According to GGA-PBEsol, the (100) facet of umangite (Cu3Se2) (12.5 Å thick film) has a density of states N(E) averaged over approximately E_F ± 0.2 eV of 0.688 states/eV per atom.

According to rVV10, Se substituting for P in Ir2P (space group Fm-3m) (1 in 8) has a density of states N(E) averaged over approximately E_F ± 0.4 eV of 0.323 states/eV per atom.

According to PBE0, the (11-20) facet of scandium indium aluminum nitride (Sc2InAlN4) (space group No. 166) (6.3 Å thick film) has a calculated E_gap of 2.35 eV.

According to GGA-PBE, the (110) facet of B2 PdAl (space group No. 221) (8.7 Å thick film) has a surface energy σ of 1.16 J/m^2.

At the GGA-PBE level, a neutral C vacancy (next to 2 Mo, 1 Nb and 3 Zr) in Zr2NbMoC4 (space group C2/m) (32-atom cell) shows a density of states N(E) averaged over approximately E_F ± 0.4 eV of 0.352 states/eV per atom.

At the r²SCAN+D3(BJ) level, a sheet of SiH (space group P-3m1) (3 layers) shows an energy of cleavage of 0.17 J/m^2.

At the GGA-PBE level, the (11-20) facet of Cd3 Hg2 S4 Se1 (space group No. 160) (4.2 Å thick film) shows an IP of 5.77 eV.

At the GGA-PBEsol level, Ag2In2Te3Se (space group Fmm2) shows an incompressibility of 47 GPa.

According to r²SCAN+D3(BJ), Br2 Cl1 La1 (space group No. 6) has an average ε_∞ of 4.009 and a static refractive index n(0) averaged over directions of 2.002.

At the GGA-PBE level, SrZn2As2 (space group P-3m1) shows an a of 4.261 Å and a c lattice constant of 7.308 Å. Experiment gives it a = 4.223, c = 7.268 Å (powder X-ray diffraction).

According to HSE06@PBE, neutral As on the In site in indium gallium aluminum arsenide (In2GaAlAs4) (space group No. 25) (periodic cell with 32 atoms) has a calculated widest band gap in the vicinity of the Fermi level of 0.409 eV and a calculated HOMO-LUMO gap of 0.409 eV.

At the r²SCAN level, As2 Ga2 In3 P3 (space group No. 8) shows an a of 7.110 Å, a unit cell dimension b of 4.105 Å and a c lattice constant of 16.99 Å.